Computed values

[r²SCAN] Fe4Co3Ni [Pmmm]: mean atomic volume = 11.4 A^3/atom
[PBEsol] CoPt3Ni3 [Cm]: mean atomic volume = 12.7 A^3/atom
[HSEsol] HfZn3Al3 [R-3m]: mean atomic volume = 17.8 A^3/atom
[SevenNet-0 (machine-learned potential)] YZn2Ga2 [I4/mmm]: mean atomic volume = 18.7 A^3/atom
[r²SCAN] Mg4ScSe5 [I4/mmm]: mean atomic volume = 20.6 A^3/atom
[r²SCAN] wurtzite-derived beryllium silicon nitride: mean atomic volume = 8.4 A^3/atom [experimental value: volume = 8.36 Å³/atom (diffraction)]
[PBEsol] NbRu2Li [Fm-3m]: mean atomic volume = 13.8 A^3/atom
[PBEsol] Th2Al2C3 [Pnnm]: mean atomic volume = 15.4 A^3/atom
[r2SCAN+D3(BJ)] Bi5SbTe2S7 [Cm]: mean atomic volume = 27.9 A^3/atom
[r2SCAN+rVV10] BiAsSe3 [R3m]: mean atomic volume = 25.9 A^3/atom
[PBEsol] Ca3Pd2In3Ge [P-62m]: mean atomic volume = 22.5 A^3/atom
[PET-MAD-S 1.6 (machine-learned potential)] ScNb2B6 [P6/mmm]: mean atomic volume = 9.4 A^3/atom